CsCl-type PdBe: theory against experiment

Melting point: calculated: r²SCAN 1570 K | measured: 1465 °C, or 1738 K; 1460 °C, or 1733 K (thermal analysis)
Lattice constant a: calculated: r²SCAN 2.816 Å; GGA-PBEsol 2.798 Å; GGA-PBE 2.829 Å | measured: 2.819 Å (cubic); 2.813 Å (CsCl type); 2.82 Å (CsCl type, 298 K)
Density: calculated: GGA-PBE 8.47 g/cm³; DFT-LDA 8.99 g/cm³; r²SCAN 8.62 g/cm³; GGA-PBEsol 8.747 g/cm³; r²SCAN+rVV10 8.69 g/cm³ | measured: 8.54 g/cm³ (X-ray density)
Volume: calculated: GGA-PBE 11.32 Å³/atom; PET-OMat-S (machine-learned potential) 11.29 Å³/atom; r²SCAN 11.12 Å³/atom; PW91 11.38 Å³/atom; MS2 10.96 Å³/atom; optB86b-vdW 11.18 Å³/atom; MACE-MPA-0 (machine-learned potential) 11.33 Å³/atom; r²SCAN+rVV10 11.03 Å³/atom; DFT-LDA 10.66 Å³/atom; GGA-PBEsol 10.96 Å³/atom; SevenNet-0 (machine-learned potential) 11.35 Å³/atom; PET-OMAD-S (machine-learned potential) 10.96 Å³/atom; SCAN 11 Å³/atom | measured: 11.13 Å³/atom (diffraction)